First-principles data

We ran r2SCAN meta-GGA on a neutral vacant Na site (Va(Na)) (site 2 of 2) in monoclinic BiLaNa2Te4 (#10) (32-atom cell, from the pure elements) and found that its energy of formation is 3.20 eV.

We ran r²SCAN+rVV10 on substitutional Zr on the Fe site (Zr(Fe)) in ε-FeSi (1 in 32) (remark: doubtful: the moment doesn't fit the electron count, so bands are partly filled on this k-mesh) and found that its total magnetic moment per cell is 28.12 μ_B and its maximum local spin moment is 1.845 μ_B.

We ran r²SCAN+rVV10 on substitutional Hf on the Ti site (Hf(Ti)) in tetragonal Ga2Cu4MnTi (#123) (1 in 4) and found that its electronic density of states near the Fermi level (within about 0.4 eV) is 0.320 states/eV per atom, its spin polarisation of the electronic states near the Fermi level is 10.04 %, its total magnetic moment per cell is 16.34 μ_B and its maximum local spin moment is 3.933 μ_B.

We ran HSE06 hybrid DFT on substitutional Mg on the Mn site (Mg(Mn)) (site 2 of 2) in rhombohedral SnMn2CaO6 (#146) (1 in 8) and found that its energy of substitution is -1.58 eV.

When a (010)-cut slab of Zr3Fe2Si4 (about 8 Å thick (on the ordered crystal's own axes), with Co for the outermost Fe) is calculated with r2SCAN meta-GGA, the magnetic moment is 0.33 μB per atom.

When a (100) film of SmCoGe (about 11 Å thick, with Si for the outermost Ge) is calculated with DFT (PBEsol) (remark: doubtful), the ⟨dNN⟩ is 2.450 Å, the thickness excluding van der Waals radii is 9.803 Å and the nearest-neighbour distance from a substitution site to the rest of the slab is 2.320 Å.

When a neutral Pt-on-Mo antisite defect (Pt(Mo)) in tetragonal AgPt2Mo (#123) (32-atom cell, from the pure elements) is calculated with SevenNet-0 (machine-learned potential), the energy of formation is 0.53 eV.

We ran r²SCAN+SOC on substitutional Au on the Pd site (Au(Pd)) (site 3 of 3) in tetragonal ordered SrPd2Ge1.5Si0.5 (#115) (1 in 16) and found that its electronic density of states near the Fermi level (within about 0.4 eV) is 0.459 states/eV per atom.

When orthorhombic ordered Ba0.5Sr0.5AuAs0.5P0.5 (#20) is calculated with HSE06 hybrid DFT, the calculated electronic band gap is 0.00 eV.

When a neutral vacant Pt site (Va(Pt)) in monoclinic GaPtRh6 (#12) (32-atom cell, from the pure elements) is calculated with DFT (PBEsol), the energy of formation is 1.91 eV.

We ran PBEsol+D3(BJ) on orthorhombic ordered LaZn3Si0.5Ge0.5 (#38) (remark: doubtful: it includes the strain energy of another functional's geometry) and found that its excess enthalpy over a mechanical mixture of I4mm LaZn3Si and I4mm LaZn3Ge is 0.027 meV atom⁻¹.

We ran HSE06 hybrid DFT on the tetragonal Cr4V5(110) surface (#139) (6.1 Å film) and found that its electronic density of states near the Fermi level (within about 0.2 eV) is 0.737 states/eV per atom.

When O substituting for C in MgScZr2C (P4/mmm) (1 in 6) is calculated with BEEF-vdW, the electronic density of states near the Fermi level (within about 0.4 eV) is 0.644 states/eV per atom.

We ran DFT (PBEsol) on a (100)-cut slab of Sc4SiPS2 (about 10 Å thick, with Lu for the outermost Sc) (remark: doubtful) and found that its electronic density of states near the Fermi level (within about 0.2 eV) is 0.258 states/eV per atom.

We ran HSE12 on NbGe2 (P6422) and found that its electronic density of states near the Fermi level (within about 0.2 eV) is 0.311 states/eV per atom.

When substitutional Ni on the In site (Ni(In)) (3-fold site) in rhombohedral In3Se4 (#166) (1 in 12) is calculated with r2SCAN meta-GGA, the electronic density of states near the Fermi level (within about 0.4 eV) is 0.139 states/eV per atom, the spin polarisation of the electronic states near the Fermi level is -14.49 % and the maximum local spin moment is 1.317 μ_B.

When the orthorhombic MgBaO2(001) surface (#62) (18.0 Å film) is calculated with HSE06 hybrid DFT, the calculated electronic band gap is 4.26 eV.

We ran HSE06 hybrid DFT on the tetragonal CrNb4N5(100) surface (#87) (10.3 Å film) and found that its spin polarisation of the electronic states near the Fermi level is 11.79 % and its maximum local spin moment is 3.060 μ_B.

When the (010) surface of Ag2CuZn3 (Cmmm) (6.3 Å film) is calculated with DFT (PBEsol), the electronic density of states near the Fermi level (within about 0.2 eV) is 0.412 states/eV per atom.

We ran r2SCAN meta-GGA on the monoclinic AuCsTeSe2(001) surface (#15) (3.6 Å film) and found that its electron affinity (EA) is 2.98 eV.

When the (11-20) surface of LaPt2PdSi2 (P-3m1) (10.5 Å film) is calculated with HSE06 hybrid DFT, the electronic density of states near the Fermi level (within about 0.2 eV) is 0.342 states/eV per atom.

When the orthorhombic Al2MoTi(010) surface (#44) (6.3 Å film) is calculated with optB88-vdW (remark: doubtful: it includes the strain energy of another functional's geometry), the surface formation energy is 1.94 J m-2.

We ran DFT-LDA on the monoclinic ZnNaKSe2(001) surface (#15) (8.1 Å film) and found that its ionisation energy is 4.49 eV.

When matlockite-type BaFI (P4/nmm) is calculated with AM05, the average volume per atom is 29.0 Å3/atom. When it is measured, the volume is 28.74 Å³/atom (diffraction).